First-principles data

Crystal & Symmetry & Method & Volume [Å³/atom] & measured \\
\hline
Cu7Si & Fm-3m & vdW-DF3-opt1 & 11.4 & - \\
Li3VO4 & C2/m & PBEsol & 8.2 & Li3VO4 (Pmn21): volume 10.65 Å³/atom (diffraction) \\